Task: estimate the HSE06+BSE result for MgO [P3m1, #156] (on the lattice of ZnO).
Answer: refractive index n at 589 nm with electron-hole interaction 1.800
In experiments on unstrained MgO (periclase, Fm-3m), the refractive index is 1.73 (single crystal, visible).

Task: estimate the LDA (VWN) result for MnP-type WP [Pnma, #62].
Answer: computed band gap E_g 0.00 eV
Measurements on WP (Pnma) find a band gap of 0 eV (B31, a metal, no gap).

Q: What does DFT (PBEsol) give for CuDyP2 [I-4m2, #119]?
A: The net magnetic moment μ is 1.16 Bohr magnetons per atom.

Task: estimate the DFT-LDA result for Ga2Au2ScSr [P-3m1, #164].
Answer: electronic density of states near the Fermi level (within about 0.2 eV) 0.487 states/eV per atom

Q: What does DFT (PBEsol) give for AgKF6 [R-3m, #166] (at 1.5 GPa)?
A: The direction-averaged optical dielectric constant is 3.071 and the zero-frequency electronic refractive index (directional average) is 1.753.

Q: What does r2SCAN meta-GGA give for hexagonal diamond Si [P6_3/mmc, #194] (+1.5% biaxial strain in the (10-10) plane)?
A: The ΔE vs. the undeformed cell is 6.323 meV/atom and the mean in-plane stress σ_∥ (positive = tensile) is 3.287 GPa.

Task: estimate the DFT (PBEsol) result for AlGa [R-3m] (on the lattice of MgGa).
Answer: product of resistivity and electron mean free path in the ab plane 6.229 10⁻¹⁶ Ω m²

Q: What does PBEsol+DMFT give for Fe2YGeSi [I4mm, #107]?
A: The computed band gap E_g is 0.00 eV.

Task: estimate the HSE06 hybrid DFT result for Bi2CsF7 [Cmmm, #65].
Answer: maximum distance from F to its first-shell neighbors 2.346 angstrom

Task: estimate the DFT (PBEsol) result for GaNi2Y [P6_3/mmc, #194].
Answer: lowest zone-center optical phonon frequency (negative if imaginary) 79.40 cm-1, phonon-limited in-plane resistivity ρ_ab at 300 K 12.42 uOhm cm, c-axis ρ_e-ph at 300 K 24.77 uOhm cm, electron-phonon coupling constant λ 0.323 and electron mean free path at 300 K 7.447 nm

Task: estimate the HSE06 hybrid DFT result for Y2RuSi [P4/mmm].
Answer: Debye characteristic temperature from elastic data 332.2 K

Task: estimate the PET-MAD-S 1.6 (machine-learned potential) result for Fr4AuBr3 [Cmmm].
Answer: B_0 12 GPa

Q: What does PET-OMat-S (machine-learned potential) give for NaBeAs [P4/nmm]?
A: The volume is 17.6 Å3/atom.
In the lab, NaBeAs (P63/mmc) shows a volume of 18.85 Å³/atom (diffraction).

Q: What does DFT-LDA give for Sn2In2AuSb [R-3m, #166]?
A: The electronic density of states near the Fermi level (within about 0.2 eV) is 0.390 states/eV per atom.

Task: estimate the MACE-MPA-0 (machine-learned potential) result for InAuBaGe2 [I4mm, #107].
Answer: elastic tensor component C44 23.85 GPa, Poisson's ratio ν_H in the Hill approximation 0.344, longitudinal wave velocity of the polycrystalline aggregate 3.166 km/s, transverse acoustic velocity v_T in polycrystalline form 1.542 km/s and Debye characteristic temperature from elastic data 175.2 K

Task: estimate the HSE06 hybrid DFT result for InAlCd4Sr2Si2 [C2, #5] (on the lattice of Sr2Zn4AlInSi2).
Answer: electronic density of states near the Fermi level (within about 0.2 eV) 0.182 states/eV per atom